Computed values

Q: What does SCAN give for ordered CuSn0.5Si0.5O3 (Pmm2) (+0.75% shear strain between [100] and [010]) (remark: not the ground state)?
A: The max. atomic spin moment m_s is 0.706 Bohr magnetons.

Q: What does WC give for Ti6In2N (Fm-3m)?
A: The near-Fermi-level density of states (DOS, window half-width ≈ 0.2 eV) is 1.470 states/eV per atom.

Q: What does PET-OMat-S (machine-learned potential) give for TiRuFeGe (F-43m)?
A: The longitudinal sound speed in the polycrystalline material is 6.453 km s⁻¹, the transverse acoustic velocity v_T in polycrystalline form is 3.563 km s⁻¹ and the θ_D from the mean sound velocity is 500.4 K.

Q: What does r²SCAN+D3(BJ) give for Sr2AuO2I (R-3m)?
A: The ε(0) is 8.1.

Task: estimate the LDA result for TaNi6Sn (P4/mmm) (+2% biaxial strain in the (110) plane, other dimensions held).
Answer: near-Fermi-level density of states (DOS, window half-width ≈ 0.2 eV) 0.604 states/eV per atom

Q: What does r2SCAN give for WRu3 (P6_3/mmc)?
A: The cell volume per atom is 14.0 Å³ per atom.

Q: What does PET-OMat-S (machine-learned potential) give for NbAuAl2 (P4/mmm) (-1% biaxial strain in the (100) plane) (remark: without LO-TO splitting)?
A: The highest optical phonon frequency at Γ is 327 cm⁻¹.

Task: estimate the vdW-DF-cx result for YMnSi (P4/nmm) (on the lattice of LaMnSi).
Answer: near-Fermi-level density of states (DOS, window half-width ≈ 0.2 eV) 0.700 states/eV per atom, spin polarization ratio near the Fermi energy -60.08 % and max. atomic spin moment m_s 2.188 Bohr magnetons

In experiments on TiO2 (P42/mnm), the highest zone-centre phonon is 828 cm⁻¹ (300 K, polarised Raman).
Q: What does GFN1-xTB (tight binding) give for rutile (titanium dioxide) (remark: without LO-TO splitting)?
A: The highest optical phonon frequency at Γ is 668 cm⁻¹.

Task: estimate the PET-MAD-S 1.6 (machine-learned potential) result for Ca2Sn2SbP (P4mm) (remark: without LO-TO splitting).
Answer: highest optical phonon frequency at Γ 334 cm⁻¹

Q: What does AM05 give for Pb2CdS3 (Immm)?
A: The calculated band-gap energy is 0.46 eV.

Q: What does HSE06 give for Pb3GeO4 (I4mm)?
A: The lowest Γ-point phonon frequency excluding acoustic modes (imaginary reported as negative) is -82.07 cm⁻¹.

Task: estimate the HSE06 result for LaScGa2 (Fm-3m).
Answer: near-Fermi-level density of states (DOS, window half-width ≈ 0.2 eV) 0.370 states/eV per atom and ⟨v_F⟩ 6.449 10⁵ m/s

Q: What does r²SCAN+D3(BJ) give for vanadium disulfide (VS2) (R3m) (-3.6% uniaxial strain along [1-100], other dimensions held)?
A: The magnetization M is 0.32 μB/atom.

Q: What does HSE06 give for LaNi4Si (Cmmm)?
A: The near-Fermi-level density of states (DOS, window half-width ≈ 0.4 eV) is 0.405 states/eV per atom.

Q: What does optPBE-vdW give for TaAlB (Cmcm)?
A: The cell volume per atom is 12.7 Å³ per atom.

Task: estimate the PBEsol+DMFT result for 3R-NbS2 (R3m).
Answer: largest screened d-shell local moment in the paramagnetic phase 0.266 Bohr magnetons, largest instantaneous d-shell moment m_inst 1.690 Bohr magnetons and effective mass enhancement 1.184

Q: What does PET-OMAD-S (machine-learned potential) give for ZrPd2Mg (P6_3/mmc)?
A: The incompressibility is 125 GPa.

Q: What does LDA give for Na2CuAs (Cmcm) (+2% uniaxial strain along [001])?
A: The cell volume per atom is 19.6 Å³ per atom.

Q: What does r2SCAN give for MoSi3C4 (Cm)?
A: The cell volume per atom is 11.0 Å³ per atom.

When unstrained NbIr3 (Pm-3m) is measured, the volume is 14.72 Å³/atom (diffraction).
Q: What does SCAN give for NbIr3 (Pm-3m) (+3% uniaxial strain along [111])?
A: The cell volume per atom is 14.6 Å³ per atom.

When NbN (Fm-3m) is measured, the volume is 10.50 Å³/atom (diffraction).
Task: estimate the HSE12s result for NbN (Fm-3m).
Answer: cell volume per atom 10.4 Å³ per atom

Task: estimate the r2SCAN result for NaCrTiS4 (Cm) (at 10 GPa) (remark: without LO-TO splitting).
Answer: highest optical phonon frequency at Γ 436 cm⁻¹

Q: What does PET-OMAD-S (machine-learned potential) give for Y3Mg2In (P4/mmm)?
A: The E_form is -0.27 eV/atom.